First-principles data

Formula & Space group & Case & Method & Remark & Result & measured \\
\hline
orthorhombic TiWO5 & Pmn21 & +0.5% biaxial strain in the (001) plane & MACE-MPA-0 (machine-learned potential) & - & strain energy per atom 0.597 meV/atom; average in-plane stress (tensile positive) 1.356 GPa & - \\
trigonal TaNbN & P3m1 & - & GGA-PBE & - & V/N 13.7 Å³/atom & - \\
rhombohedral BaMgC2O6 & R-3m & started as R32 & DFT-LDA & - & V/N 11.5 Å³/atom & volume = 12.21 Å³/atom (diffraction) \\
ordered MoS0.5Se1.5 & - & freestanding sheet & DFT-LDA & doubtful & electron affinity (EA) 4.10 eV & - \\
TiNbMoSi6 & P2 & - & WC & - & V/N 13.9 Å³/atom & - \\
orthorhombic TiGeSi2O8 & Imm2 & - & MACE-MPA-0 (machine-learned potential) & without LO-TO splitting & top zone-centre optical mode 876 cm-1 & - \\
monoclinic TiPtTe4 & P2/m & at 6 GPa & WC & - & electronic DOS in a window of about ±0.2 eV centered on the Fermi energy 0.603 states/eV per atom; largest local magnetic moment (spin contribution) 0.001 Bohr magnetons & - \\
cubic ordered In0.75Ga0.25P & P-43m & - & GGA-PBE & - & lattice parameter a 5.844 Å; theoretical density 4.477 g cm⁻³; mean distance to the closest neighbouring atom 2.477 Å & - \\
cubic perovskite calcium ruthenium trioxide & - & - & HSE & - & largest local magnetic moment (spin contribution) 1.112 Bohr magnetons & - \\
tetragonal RbAgO & P4/nmm & on the lattice of RbKO & GGA-PBEsol & - & frequency of the lowest Γ-point optical mode (negative values denote imaginary frequencies) -66.22 cm-1 & - \\
orthorhombic Ti2TaMoSi4 & Pmm2 & - & GGA-PBE & doubtful & lattice parameter a 3.028 Å; unit-cell parameter b 8.138 Å; c lattice constant 4.916 Å & - \\
CuAu-ordered Al0.5Ga0.5N & - & - & PBE+D4 & - & frequency of the lowest Γ-point optical mode (negative values denote imaginary frequencies) 253.8 cm-1 & - \\
ZnMnSeTe & R-3m & spins alternating (10-10) planes & GGA-PBEsol & - & total magnetic moment per atom 0.00 μ_B/atom & - \\
monoclinic ordered Zr0.5Ti0.5Si & P21/m & +3% biaxial strain in the (100) plane & GGA-PBEsol & - & lattice parameter a 5.057 Å; unit-cell parameter b 3.805 Å; c lattice constant 6.935 Å; theoretical density 4.861 g cm⁻³; mean distance to the closest neighbouring atom 2.561 Å; smallest first-neighbour distance of zirconium 2.651 Å & - \\
trigonal SnSi2 & P-3m1 & on the lattice of GeSi2 & PET-OMAD-S (machine-learned potential) & - & stiffness matrix element C44 24.24 GPa & - \\
rhombohedral lithium hexafluoroarsenate(V) & R-3 & - & DFT-LDA & doubtful: the pseudopotential, basis or grid may have caused an error & V/N 10.6 Å³/atom & - \\
monoclinic GeSn2N4 & P21/m & - & PET-MAD-S 1.6 (machine-learned potential) & - & bulk modulus B_0 138 GPa & - \\
triclinic La3Y3TaNbO14 & P1 & - & revTPSS & doubtful: it includes the strain energy of another functional's geometry & formation energy per atom -3.34 eV atom⁻¹ & - \\
monoclinic PbSc2ZrO6 & P21/c & - & GGA-PBEsol & - & formation energy per atom -2.88 eV atom⁻¹ & - \\
monoclinic ordered CdS0.25Se0.25Te0.5 & Pm & - & rev-vdW-DF2 & - & formation energy per atom -0.39 eV atom⁻¹ & - \\
Li2FeNiO4 & I-4m2 & +1.6% biaxial strain in the (110) plane, other dimensions held & SevenNet-0 (machine-learned potential) & - & strain energy per atom 2.855 meV/atom; average in-plane stress (tensile positive) 3.071 GPa & - \\
hexagonal ordered W0.75Mo0.25S2 & P-6m2 & -1.5% biaxial strain in the (0001) plane & PBE+D3(BJ) & - & strain energy per atom 7.854 meV/atom; average in-plane stress (tensile positive) -4.734 GPa & - \\
CuCrO2 & C2/m & +2.4% uniaxial strain along [001], other dimensions held & GGA-PBEsol & - & calculated VBM–CBM gap 1.12 eV & unstrained CuCrO2 (R-3m): band gap = 3.2 eV \\
rhombohedral ordered Ga0.5Al0.5As0.5Sb0.5 & R3m & +2% biaxial strain in the (0001) plane & HSE06@PBE & - & calculated direct gap E_g,dir 0.678 eV & - \\